Computed values

compound & symmetry & system & theory & remark & result & experiment \\
\hline
hexagonal yttrium orthoaluminate & P6$_3$/mmc & - & PBE & doubtful: it includes the strain energy of another functional's geometry & total energy with respect to the Pm$\bar{3}$m structure -78.49 meV/atom & - \\
tetragonal PTO & P4mm & - & LDA & - & total energy with respect to the Pm$\bar{3}$m structure -17.40 meV/atom & - \\
tetragonal perovskite strontium stannate & - & - & rigid-ion Morse (force field) & - & total energy with respect to the Pm$\bar{3}$m structure -3.72 meV/atom & - \\
cubic BaZrO3 & Pm-3m & started as P4mm & PBE & - & total energy with respect to the Pm$\bar{3}$m structure 0.06 meV/atom; Hill-averaged Poisson ratio 0.245; longitudinal sound speed in the polycrystalline material 6.704 km s⁻¹; transverse sound velocity v$_t$ of the polycrystalline aggregate 3.897 km s⁻¹; Debye temperature from elastic constants 518.9 K & Poisson's ratio 0.237 (polycrystal, 96% dense, 298 K), Debye temperature 544 K (from elastic constants, ultrasonic pulse echo) \\
bismuth & P6$_3$/mmc & - & r²SCAN & doubtful: it includes the strain energy of another functional's geometry & total energy with respect to the Pm$\bar{3}$m structure 174.3 meV/atom & - \\
tetragonal BaTiO3 & P4mm & - & RPBE & - & total energy with respect to the Pm$\bar{3}$m structure -20.63 meV/atom & - \\
BiGaO$_3$ & R3c & - & PBEsol & - & total energy with respect to the Pm$\bar{3}$m structure -155.1 meV/atom & - \\
cubic barium stannate & - & initial space group R3m & MACE-MPA-0 (machine-learned potential) & - & total energy with respect to the Pm$\bar{3}$m structure 0.00 meV/atom & - \\
Si & Cmcm & - & LDA & - & total energy with respect to the Pm$\bar{3}$m structure -7.17 meV/atom & - \\
lanthanum chromite & P6$_3$/mmc & - & LDA & doubtful: it includes the strain energy of another functional's geometry & total energy with respect to the Pm$\bar{3}$m structure 293.4 meV/atom & - \\
lead hafnate & P4mm & - & HSEsol & doubtful: it includes the strain energy of another functional's geometry & total energy with respect to the Pm$\bar{3}$m structure -34.23 meV/atom & - \\
CsHgBr$_3$ & P6$_3$mc & - & PBE+D3(BJ) & doubtful: it includes the strain energy of another functional's geometry & total energy with respect to the Pm$\bar{3}$m structure -9.28 meV/atom & - \\
rhombohedral antimony & - & - & WC & doubtful: it includes the strain energy of another functional's geometry & total energy with respect to the Pm$\bar{3}$m structure -51.33 meV/atom & - \\
PbZrO3 & P4mm & - & revPBE & doubtful: it includes the strain energy of another functional's geometry & total energy with respect to the Pm$\bar{3}$m structure -34.86 meV/atom & - \\
tetragonal perovskite SZO & - & - & LDA & doubtful: it includes the strain energy of another functional's geometry & total energy with respect to the Pm$\bar{3}$m structure -53.47 meV/atom & - \\
rhombohedral BiAlO3 & R3c & started as R3c & MACE-MPA-0 (machine-learned potential) & - & total energy with respect to the Pm$\bar{3}$m structure -74.63 meV/atom & - \\
CaZrO3 & R-3 & - & PBE & - & total energy with respect to the Pm$\bar{3}$m structure -172.3 meV/atom & - \\
alpha-tungsten(VI) oxide & P4/nmm & - & r²SCAN & doubtful: it includes the strain energy of another functional's geometry & total energy with respect to the Pm$\bar{3}$m structure -35.69 meV/atom & - \\
tetragonal silver niobate & - & - & PBE & - & total energy with respect to the Pm$\bar{3}$m structure -14.37 meV/atom & - \\
SrTiO3 & P4mm & - & LDA & - & total energy with respect to the Pm$\bar{3}$m structure 0.09 meV/atom & - \\
bcc Sn & Im-3m & - & LDA & doubtful & total energy with respect to the Pm$\bar{3}$m structure -3.30 meV/atom & - \\
orthorhombic perovskite barium metaplumbate & - & initial space group C2/m & PW91 & doubtful: it includes the strain energy of another functional's geometry & total energy with respect to the Pm$\bar{3}$m structure -26.95 meV/atom & - \\
lead selenide & Cmcm & - & PBEsol & doubtful: it includes the strain energy of another functional's geometry & total energy with respect to the Pm$\bar{3}$m structure -168.2 meV/atom & - \\
yellow-phase cesium lead triiodide & - & - & MACE-MPA-0 (machine-learned potential) & - & total energy with respect to the Pm$\bar{3}$m structure -36.65 meV/atom & - \\